## LaScO$_{3}$ in P3m1, trigonal, at 8 GPa
r2SCAN results
calculated bandgap: 4.09 eV
experiment: LaScO3 (Pnma) at ambient pressure: band gap 6.0 eV (onset of optical conductivity)

## LaCrGe3 in P63/mmc, spins alternating (10-10) planes
PBE results
ρ$_{calc}$: 7.050 g/cm^3
mean NN distance: 2.635 Å